We ran HISS on tetragonal Ca₄GeAs in P4/mmm, #123 and found that its computed energy gap is 0.00 eV.
We ran optB88-vdW on Cs2H2FBr3 in Fmm2 (on the lattice of Cs2H2FCl3) and found that its computed direct band gap is 4.262 eV.
We ran r2SCAN meta-GGA on LuPd2Ag in P4/mmm and found that its crystallographic density D_x is 11.94 g/cm^3, its nearest-neighbor distance averaged over all atoms is 2.863 Å, its lattice parameter a is 4.223 Å, its unit-cell parameter c is 3.867 Å and its ⟨d_NN⟩ (Lu site, 12-fold coordination) is 2.904 Å.
When tetragonal K₂PoI₆ in I4/m, #87 is calculated with vdW-DF, the effective mass of electrons is 0.70 m_0.
We ran rVV10 on tetragonal plumbic chloride in I4̄2m, #121 (at p = 4.5 GPa) and found that its lowest optical-branch frequency at the BZ center (negative for an imaginary mode) is 53.61 cm^-1.
When orthorhombic BiSbO₃ in Pna2₁, #33 ([100] axis strained by +3%, remaining dimensions unchanged) is calculated with HSE06 hybrid DFT, the computed direct band gap is 3.359 eV.
We ran DD-r2SCANH on tetragonal NaK₂Cl₃ in I4/mmm, #139 and found that its computed energy gap is 8.70 eV.
When rhombohedral YGaO₃ in R3c, #161 is calculated with DFT-LDA, the B_0 is 177 GPa.
We ran DFT (PBEsol) on Ag2ZnSiSe4 in I-4 and found that its computed energy gap is 0.78 eV.
We ran PET-OMAD-S (machine-learned potential) on cubic palladium monogermanide in P2₁3, #198 (at p = 15 GPa) and found that its atomic volume is 14.0 Å³/atom. Measurements on PdGe (Pnma) at ambient pressure find a volume of 15.75 Å³/atom (diffraction).
We ran HSE06 hybrid DFT on BaSrCa2O2Se2 in P3m1 (on the lattice of BaSrCa2O2S2) and found that its computed energy gap is 3.83 eV.
We ran DFT (PBEsol) on tetragonal magnesium dibromide in I4̄2d, #122 and found that its atomic volume is 33.4 Å³/atom.
We ran DFT (PBEsol) on orthorhombic ordered Cs₀.₂₅Rb₀.₇₅Sr₀.₅Ca₀.₅As in Fmm2, #42 and found that its effective mass of electrons is 0.22 m_0.
When monoclinic ordered Al₀.₅In₀.₅NbO₄ in P2, #3 is calculated with DFT (PBEsol), the ε_s is 24.1.
When tetragonal V₂Pt₃Zn in P4/mmm, #123 (-1.5% uniaxial strain parallel to [001]) is calculated with DFT (PBEsol), the atomic volume is 13.8 Å³/atom.
When monoclinic MgSbTe₂Br in C2/m, #12 is calculated with HSE06 hybrid DFT, the atomic volume is 32.4 Å³/atom.
We ran MACE-MPA-0 (machine-learned potential) on tetragonal LaPtGe₃ in I4mm, #107 ([001] axis strained by +3%, remaining dimensions unchanged) and found that its strain energy is 7.367 meV/atom and its applied uniaxial stress (σ > 0 for tension) is 3.686 GPa.
When orthorhombic Na₂Ni₃Se₄ in Fmmm, #69 is calculated with MACE-MPA-0 (machine-learned potential), the formation enthalpy is -0.54 eV atom⁻¹.
When hexagonal Pd₂Ge in P6̄2m, #189 (biaxial ε_∥ = -2%, (0001) plane) is calculated with rev-vdW-DF2, the atomic volume is 15.0 Å³/atom.
We ran HSE12s on orthorhombic ordered ZrVSn₀.₅Ge₀.₅ in Imma, #74 and found that its density of electronic states g(E) within roughly 0.4 eV on either side of the Fermi level is 0.374 states/eV per atom and its excess enthalpy over a mechanical mixture of P4/nmm ZrVSn and P4/nmm ZrVGe is 25.77 meV/atom.
We ran r2SCAN meta-GGA on Ti3Al3Si2C4 in P-3m1 and found that its atomic volume is 11.9 Å³/atom.
We ran r2SCAN+D3(BJ) on rhombohedral Ti₂PdAl₃ in R3̄m, #166 (lattice parameters set to Zr₂PdAl₃ values) and found that its magnetization M is 0.41 μ_B/atom.
We ran r2SCAN meta-GGA on Ti3CoPt2Ge3 in R32 and found that its crystallographic density D_x is 10.19 g/cm^3, its nearest-neighbor distance averaged over all atoms is 2.520 Å, its lattice parameter a is 7.320 Å, its unit-cell parameter c is 8.542 Å, its mean bond length at the Pt site for 3-fold coordination is 2.493 Å and its mean bond length at the Co site for 3-fold coordination is 2.338 Å.
We ran HISS on cubic HfPtRhIn in F4̄3m, #216 and found that its atomic volume is 17.1 Å³/atom.